Computed values

LDA run on Mo3Ti2NbN6 in No. 156, external pressure of 7.5 GPa finished: electronic density of states near the Fermi level (within about 0.4 eV) = 0.518 states/eV per atom
HSE06@PBE run on ordered Ga0.5Al0.5As in No. 8, uniaxial strain ∥ [100]: +1.5%, transverse dimensions constant finished: theoretical direct band gap = 1.681 eV
rVV10 run on Ni2LaGe2 in No. 139 finished: electronic density of states near the Fermi level (within about 0.2 eV) = 0.816 states/eV per atom
rVV10 run on β-MgCl2 in P-3m1 finished: atomic volume = 22 Å³/atom; vs experiment: volume = 22.68 Å³/atom (diffraction)
rSCAN run on indium(III) phosphide finished: hole effective mass (harmonic mean over directions) = 0.163 mₑ; vs experiment: hole mass = 0.6 m_e (zincblende)
LDA run on Hg3Sb in No. 221 (remark: without LO-TO splitting) finished: top zone-centre optical mode = 96 cm-1
GGA-PBEsol run on Cd3SeTe2 in No. 119, -3.6% axial strain in the [100] direction finished: atomic volume = 32 Å³/atom
GGA-PBE run on SnPbCSe in No. 160 finished: theoretical bandgap = 0.2 eV
r²SCAN run on VNb4Se8 in No. 194 finished: net magnetic moment μ = 0.1 μB/atom
PET-OMat-S (machine-learned potential) run on VTa2C3 in No. 15 finished: bulk elastic modulus = 291 GPa
GGA-PBE run on Cu3Au-type InPt3 finished: bulk elastic modulus = 199 GPa
r²SCAN run on AlV2Ti2N3 in No. 186, external pressure of 12 GPa finished: electronic density of states near the Fermi level (within about 0.4 eV) = 0.536 states/eV per atom
GGA-PBEsol run on NiClI, nanosheet finished: net magnetic moment μ = 0.6 μB/atom
GGA-PBEsol run on ZrSc2As2S2 in No. 47 finished: electronic density of states near the Fermi level (within about 0.2 eV) = 0.391 states/eV per atom
HSE06 run on chalcopyrite lithium indium telluride in No. 122, (001) biaxial strain, ε = +3% finished: theoretical bandgap = 2.1 eV; vs experiment: unstrained LiInTe2 (chalcopyrite, I-42d): band gap = 1.46 eV
LDA run on PbInSe2 in No. 123 finished: electronic density of states near the Fermi level (within about 0.2 eV) = 0.324 states/eV per atom, Fermi velocity averaged over the Fermi surface = 5.934 10⁵ m/s
GGA-PBE run on CoPt4Ni3Si8 in Pm finished: theoretical bandgap = 0.0 eV
SevenNet-l3i5 (machine-learned potential) run on Nb2W3C2N3 in Pm finished: atomic volume = 11 Å³/atom
PET-MAD-S 1.6 (machine-learned potential) run on HfZrSiGe in No. 6 finished: E_f = -0.8 eV per atom
PW91 run on Nb8Al2C3N3 in P-3m1 finished: electronic density of states near the Fermi level (within about 0.4 eV) = 0.413 states/eV per atom
LDA run on AuCu3-type Pb3La, (001) biaxial strain, ε = +2% finished: electronic density of states near the Fermi level (within about 0.2 eV) = 0.647 states/eV per atom, average in-plane stress (tensile positive) = 1.222 GPa
RPBE run on TaGe2Sb in No. 160 finished: theoretical bandgap = 0.0 eV
GGA-PBE run on RuHf3N2 in No. 9 finished: E_f = -0.9 eV per atom
GGA-PBE run on ZrSi2N4 in No. 6, at the lattice parameters of GeSi2N4 finished: avg. NN distance rNN = 1.775 Å, mean Zr-site bond distance (CN = 4) = 2.010 Å